[HSE06 hybrid DFT] CuBO2 in #122: calculated lowest direct bandgap = 3.086 eV
[mBJ] PdTl2F6 in Fm-3m: calculated lowest direct bandgap = 2.453 eV
[HSE06 hybrid DFT] MgCu2SnTe3Se in #8: calculated lowest direct bandgap = 0.935 eV
[r2SCAN+D3(BJ)] Ga4Se3S in #186, +2.4% biaxial strain in the (0001) plane: calculated lowest direct bandgap = 1.029 eV
[HSE06 hybrid DFT] In2Ga3BAs6 in #25: calculated lowest direct bandgap = 0.710 eV, harmonic average of the effective mass of holes over crystal directions = 0.134 mₑ
[HSE06 hybrid DFT] MgHgS2 in P-4m2, -1% uniaxial strain along [100]: calculated lowest direct bandgap = 1.956 eV
[DFT (PBEsol)] magnesium telluride (MgTe) in #216, -2.4% uniaxial strain along [001]: calculated lowest direct bandgap = 2.306 eV [measured: unstrained MgTe (F-43m): band gap 3.6 eV]
[r2SCAN+rVV10] potassium aurate (KAuO2) in #12: calculated lowest direct bandgap = 2.037 eV
[HSE12] CsKMgSe2 in #119: calculated lowest direct bandgap = 2.851 eV, median photon energy of the optical transitions = 6.405 eV
[HSE06 hybrid DFT] RbK2NaBr4 in #10, on the lattice of RbK2NaI4: calculated lowest direct bandgap = 4.817 eV
[PBE0] CsAcSe2 in #194, -0.8% biaxial strain in the (11-20) plane: calculated lowest direct bandgap = 4.158 eV
[DD-r2SCANH] tantala (Ta2O5) in #65: calculated lowest direct bandgap = 4.979 eV [measured: Ta2O5 (Amm2): band gap 4.0 eV (powder, diffuse reflectance)]